DFT results

PBE predicts that InGaAlP3 (Cm) (uniaxial [010] strain of -1.5%) has a static permittivity of 12.5. PBEsol predicts that ScInN2 (P4/mmm) (remark: doubtful) has a static permittivity of 61.0. Experiment gives BaSO4 (Pnma) a static permittivity of 12.25 (principal axis II). PBEsol predicts that BaSO4 (Cmcm) has a static permittivity of 7.0. PBE gives Li2HOI (Pnma) (shear strain of +3.6% between the [100] and [010] directions) a static permittivity of 5.0. Experiment gives AlSb (F-43m) a static permittivity of 11.6. LDA gives aluminum antimonide a static permittivity of 13.1. PBE predicts that Al4PAs2Sb (Cm) (remark: doubtful) has a static permittivity of 12.0. PBEsol predicts that ordered Al0.25In0.75P (P-43m) (uniaxial [110] strain of +1%) (remark: doubtful) has a static permittivity of 13.1. r2SCAN predicts that marcasite-type osmium diphosphide (ε = +1.6% along [010], all other strain components zero) (remark: doubtful) has a static permittivity of 27.6. PBE+D3(BJ) predicts that BeBrCl (Pbam) has a static permittivity of 3.8. When AlP (F-43m) is measured, the static permittivity is 9.8 (zincblende). PBE+D3 predicts that zincblende aluminium phosphide (F-43m) has a static permittivity of 10.3. Measurements on SrFCl (P4/nmm) find a static permittivity of 7 (along c). PBEsol gives matlockite-type SrFCl (P4/nmm) a static permittivity of 8.8. PBEsol gives BaPbTi2O6 (Amm2) a static permittivity of 108.9. PBEsol gives Sc5InN6 (P-3m1) (remark: doubtful) a static permittivity of 50.6. PBEsol gives CaZn5O6 (R3) (remark: doubtful) a static permittivity of 10.0. PBEsol gives RbLaS2 (R-3m) (uniaxial [0001] strain of +1.6%) a static permittivity of 12.8. PBEsol gives KNa2LiO2 (I4mm) a static permittivity of 21.5. Experiment gives unstrained BeO (P63mc) a static permittivity of 6.7 (at 10 GHz). PBEsol gives BeO (P42/mnm) (+1% biaxial strain in the (001) plane) a static permittivity of 7.0. PBEsol gives GaAlP2 (P3m1) (at 2 GPa) a static permittivity of 11.4. PBEsol predicts that cesium hexabromoplatinate (Fm-3m) (keeping the Cs2PtCl6 lattice) (remark: doubtful) has a static permittivity of 6.8. PBE predicts that cesium hexafluorobismuthate (R-3) (-1% isotropic strain within the (0001) plane) has a static permittivity of 5.9. In experiments on AlAs (F-43m), the static permittivity is 10.06 (300 K). PBE predicts that wurtzite aluminum arsenide (P63mc) has a static permittivity of 11.5. r2SCAN gives ordered Mg0.5Zn0.5O (R-3m) (uniaxial [0001] strain of -2.25%) a static permittivity of 14.8. PBEsol gives In2GaAl2P5 (R3m) (remark: doubtful) a static permittivity of 12.3. In experiments on NaNO3 (R-3c), the static permittivity is 6.85 (at 166 kHz). PBE predicts that nitratine (sodium nitrate) has a static permittivity of 5.7. PBEsol predicts that La2ScAlO6 (R-3) (-0.8% biaxial strain in the (0001) plane) has a static permittivity of 34.5. r2SCAN predicts that ordered Sn0.5Si0.5O2 (Cmmm) has a static permittivity of 12.5. PBEsol gives Sc2YAlN4 (Cm) (remark: doubtful) a static permittivity of 45.3. As measured, MgSiO3 (enstatite, Pbca) has a static permittivity of 8.23. PBEsol gives magnesium metasilicate (R32) a static permittivity of 10.4. PBE predicts that MgCdSSe (P3m1) (-2.4% isotropic strain within the (10-10) plane) has a static permittivity of 8.6. PBEsol predicts that Li2SnN2 (P-3m1) (uniaxial [0001] strain of +1%) has a static permittivity of 17.1. PBE gives NaYbS2 (R-3m) a static permittivity of 13.6. Experiment gives SiO2 (amorphous, fused quartz) a static permittivity of 3.9 (at 1 MHz). PBE predicts that orthorhombic tridymite (silicon dioxide) (C2221) has a static permittivity of 4.0.